Computed values

[HSE06] Mg5Zn3O8 in I4/mmm: calculated least direct gap = 3.93 eV
[r2SCANh] alpha-PbO2-type GeO2 in Pbcn: calculated least direct gap = 3.94 eV, calculated band gap with spin-orbit coupling = 3.94 eV, density = 6.42 g/cm³, energy above competing phases = 37 meV/atom [expt.: GeO2 (phase not stated): density = 4.28 g/cm³; GeO2 (rutile, P42/mnm): band gap = 4.68 eV (10 K, optical absorption), band gap = 4.68 eV]
[HSE06] Ga1 Se1 Si1 in P63mc: calculated least direct gap = 1.57 eV
[HSE06] Ca1 O7 Sn2 Sr2 in Cmc21: calculated least direct gap = 4.61 eV